Calculated properties

vdW-DF-cx run on stannite Cu2MnS4Sn finished: DOS near EF (about ±0.2 eV) = 0.141 states/eV per atom, near-EF spin polarization = 19.58 %, maximum atom-resolved spin moment = 4.099 Bohr magnetons; vs observed: ordered moment = 4.28 μB (for Mn, at 2 K, by neutron diffraction, on a single crystal)
LAK run on monoclinic PtSi4TiZr2 in Pm (remark: doubtful: the average over energy may be far from the value at the Fermi level itself, and can even change the other way) finished: DOS near EF (about ±0.2 eV) = 0.396 states/eV per atom
GGA-PBE run on tetragonal Ru2TaTi in P4/mmm finished: DOS near EF (about ±0.2 eV) = 0.770 states/eV per atom, mean carrier speed at the Fermi energy = 3.467 10⁵ m/s
r²SCAN run on orthorhombic IrO5W in Amm2, -1.6% equibiaxial strain in (001) finished: DOS near EF (about ±0.2 eV) = 0.219 states/eV per atom, energy difference ΔE with respect to the unstrained lattice = 13.92 meV per atom, average in-plane stress (σxx + σyy)/2 (tensile > 0) = -10.63 GPa